Q: What does DFT (PBE) give for a (010) slab of CdHg2Zn3Se6 (cadmium mercury zinc selenide) (space group Cm, monoclinic) (19.0 Å film)?
A: The surface energy γ is 0.17 J m-2.

Task: estimate the DFT-LDA result for the Co-Au-In-Al compound Co2Au2In3Al3 (space group Pm, monoclinic).
Answer: DOS near E_F (about ±0.4 eV) 0.358 states/eV per atom

Q: What does MACE-MPA-0 (machine-learned potential) give for V3RuCo2Si3 (vanadium ruthenium cobalt silicide) (space group Imm2, orthorhombic)?
A: The frequency of the lowest Γ-point optical mode (negative values denote imaginary frequencies) is 74.19 1/cm.

Task: estimate the r2SCAN+SOC result for Ge4MoSi4W3 (space group I4mm, tetragonal) (remark: doubtful: it includes the strain energy of another functional's geometry).
Answer: ΔH_mix relative to WGeSi (I4mm) and MoGeSi (I4mm) -1.262 meV/atom

Task: estimate the DFT (PBE) result for a (100) slab of PbSn4Se5 (lead tin selenide) (space group I4/mmm, tetragonal) (4.2 Å film).
Answer: valence band maximum below the vacuum level 4.68 eV

Q: What does DFT (PBEsol) give for Ga substituting for Fe in BaFe2Al9 (space group P6/mmm) (1 in 4)?
A: The DOS near E_F (about ±0.4 eV) is 0.307 states/eV per atom.

Q: What does DFT (PBE) give for In3Al2GaN6 (indium aluminum gallium nitride) (space group C2/m, monoclinic) (remark: doubtful)?
A: The static k value is 40.6.

Task: estimate the DFT-LDA result for a Te-for-Sb substitution (TeSb) (next to 1 Al and 3 In) in Al3As3In2Sb2 (space group Cm, monoclinic) (1 in 6) (remark: doubtful: it includes the strain energy of another functional's geometry).
Answer: substitution energy E_sub 0.05 eV

Q: What does r2SCAN+D3(BJ) give for a (100) slab of Mg2N4SiSn (space group I-4, tetragonal) (4.7 Å film) (remark: doubtful: it includes the strain energy of another functional's geometry)?
A: The surface energy γ is 1.93 J m-2.

Task: estimate the HSE06@PBE result for a (11-20) slab of In2AlP3 (indium aluminum phosphide) (space group P3m1, trigonal) (4.1 Å film).
Answer: calculated direct band gap 2.821 eV

Q: What does HSEsol give for Sb2SeTe2 (space group R3m, rhombohedral)?
A: The calculated band gap is 0.27 eV.
Experiment gives Sb2SeTe2 (alloy, R-3m) a band gap of 0.24 eV (300 K, infrared transmission).

Q: What does DFT (PBEsol) give for PtNiGe2 (space group P21/m)?
A: The volume is 14.7 Å³/atom.